Calculated properties

compound & symmetry & case & theory & remark & result & experiment \\
\hline
full-Heusler HfPd$_2$In & - & - & PBEsol & - & elastic stiffness coefficient c$_{44}$ 75.31 GPa; isotropic Poisson ratio (VRH) 0.387 & - \\
rock-salt CaS & Fm-3m & +2.4% uniaxial strain along [001], other dimensions held & PBEsol & doubtful & electron band mass 0.41 m₀ & - \\
ordered Hf$_{0.25}$Zr$_{0.75}$N & P$\bar{6}$m2 & - & PBEsol & - & incompressibility 268 GPa & - \\
boron nitride (BN) & F$\bar{4}$3m & - & PBEsol & - & computed minimum vertical band gap 8.813 eV & BN (hexagonal (h-BN), P63/mmc): smallest direct gap = 6.45 eV (film, doped, 300 K, photocurrent excitation spectroscopy) \\
2H-copper gallium oxide & P6$_3$/mmc & - & LDA & - & mean atomic volume 10.5 Å³/atom & CuGaO2 (R-3m): volume = 11.32 Å³/atom (diffraction) \\
hexagonal close-packed titanium & - & under biaxial strain of -2.4% in the (0001) plane & PET-OMAD-S (machine-learned potential) & - & mean atomic volume 16.3 Å³/atom & unstrained Ti (P63/mmc): volume = 17.64 Å³/atom (diffraction) \\
hexagonal close-packed lutetium & - & - & PBE & - & average Fermi velocity 2.952 10⁵ m/s & - \\
α-chromium & - & under 8 GPa & PBE & - & electronic density of states near the Fermi level (within about 0.2 eV) 0.682 states/eV per atom; average Fermi velocity 5.334 10⁵ m/s; shear modulus (VRH average) 134.9 GPa; Young's modulus (Voigt–Reuss–Hill average) 350.6 GPa; elastic stiffness coefficient c$_{11}$ 540.9 GPa; elastic stiffness coefficient c$_{12}$ 167.8 GPa & Cr (Im-3m) at ambient pressure: shear modulus = 115 GPa (handbook value); Cr (bcc, Im-3m) at ambient pressure: Young's modulus = 290 GPa, C11 = 339.8 GPa (298 K), C12 = 67.8 GPa (single crystal, 298 K) \\